Simulation summary

crystal & space group & case & functional & remark & result & experiment \\
\hline
Hf7TaC6N2 & Cm & neutral vacancy on the Hf sublattice (site 7 of 7), 48-atom cell, μ_i = μ_i(pure element) & DFT-PBEsol & - & E_f 7.6 eV & - \\
Sc3Ir2Cu & P4/mmm & (110) surface plane, film 6.7 angstroms in thickness & BEEF-vdW & doubtful: it includes the strain energy of another functional's geometry & surface energy 1.5 J m⁻² & - \\
Au5Sn4 & I4/m & - & MACE-MPA-0 (machine-learned potential) & - & enthalpy of formation -0.1 eV per atom & - \\
Rh8FeCo & Cmmm & - & MS-B86bl & doubtful: it includes the strain energy of another functional's geometry & enthalpy of formation 0.0 eV per atom & - \\
Pt2Al3 & P-3m1 & W-for-Pt substitution, 1 in every 18 substituted & AM05 & - & density of states within about 0.4 eV of the Fermi energy 0.299 states/eV per atom & - \\
Hf3Sn2S2Se8 & P-3m1 & Ga-for-Sn substitution, 1 in every 6 substituted & HISS & doubtful: the run may have ended in a false, metastable or unconverged electronic or spin state & computed widest DOS gap near the Fermi level E_F 0.898 eV; computed HOMO-LUMO gap 0.000 eV; total spin moment m_s of the cell 0.000 Bohr magnetons; max. atomic spin moment m_s 0.079 Bohr magnetons & - \\
V3W4C2N5 & P3m1 & Si-for-C substitution (site 1 of 2), with 25% silicon & r²SCAN+SOC & - & density of states within about 0.4 eV of the Fermi energy 0.353 states/eV per atom & - \\
La2AgAl7 & P-4m2 & neutral La-on-Al antisite (site 2 of 5), 40-atom cell & AM05 & - & density of states within about 0.4 eV of the Fermi energy 0.426 states/eV per atom & - \\
sodium copper trifluoride & Pnma & (100) surface plane, film 11.1 angstroms in thickness & DFT-r2SCAN & - & computed band-gap energy 0.9 eV & - \\
V3Mo2Ru & Cmmm & (010) surface plane, film 19.2 angstroms in thickness & DFT-PBEsol & - & density of states within about 0.2 eV of the Fermi energy 0.717 states/eV per atom & - \\
Sc3RuCoGa4 & P3 & neutral Sc vacancy, 27-atom cell, from the pure elements & BEEF-vdW & doubtful: it includes the strain energy of another functional's geometry & E_f 2.8 eV & - \\
LaAg3Al & I4mm & (100) surface, 6.4 Å film & DFT-r2SCAN & - & average nearest-neighbor distance 2.688 angstrom; geometric slab thickness excluding atomic radii 4.506 angstrom; shortest interatomic contact 2.483 angstrom & - \\
FeNi5P & P4/mmm & neutral vacancy on the Ni sublattice (11-fold site), calculated in a cell of 28 atoms & PBEsol+DMFT & - & largest persistent d-electron local moment in the paramagnet 2.749 Bohr magnetons; maximum short-time (τ = 0) d-shell moment 2.905 Bohr magnetons & - \\
Hg2ZnSe3 & P3m1 & neutral vacancy on the Hg sublattice (site 1 of 2), calculated in a cell of 24 atoms & DFT-r2SCAN & doubtful: the moment doesn't fit the electron count, so bands are partly filled on this k-mesh & total spin moment m_s of the cell 0.777 Bohr magnetons; max. atomic spin moment m_s 0.110 Bohr magnetons & - \\
Ag2Al & P-62m & - & HSE12s & - & density of states within about 0.4 eV of the Fermi energy 0.240 states/eV per atom & - \\
Ba2Pd6AlB & C2/m & neutral Ba vacancy, 30-atom cell & DFT-HSE06 & - & density of states within about 0.4 eV of the Fermi energy 0.283 states/eV per atom & - \\
WAlO4 & Cmmm & Te substituting for W, 1 in 4 & DFT-PBEsol & - & density of states within about 0.4 eV of the Fermi energy 0.196 states/eV per atom & - \\
Rb2LaBiSe4 & P2/m & - & DD-r²SCANH & doubtful: the result may have an error that comes from the set-up or the analysis & computed widest DOS gap near the Fermi level E_F 2.770 eV; computed HOMO-LUMO gap 2.770 eV & - \\
CaPtIn5 & P4/mmm & Zn-for-Pt substitution, 1 in every 4 substituted & DFT-r2SCAN & - & density of states within about 0.4 eV of the Fermi energy 0.361 states/eV per atom & - \\
Ti2Nb & I4/mmm & - & DFT-r2SCAN & - & enthalpy of formation 0.1 eV per atom & - \\
BaAgZn2Ga & C2 & - & PET-MAD-S 1.6 (machine-learned potential) & doubtful & average volume per atom 22 A^3/atom & - \\
Pt2SnGeSe2 & P21 & - & DFT-PBEsol & - & average volume per atom 19 A^3/atom & - \\
BaIr2Sn2 & I4/mmm & - & BEEF-vdW & - & density of states within about 0.2 eV of the Fermi energy 0.350 states/eV per atom & - \\
silver aluminum selenide & R-3m & - & DFT-PBEsol & - & average volume per atom 23 A^3/atom & AgAlSe2 (I-42d): volume = 23.83 Å³/atom (diffraction) \\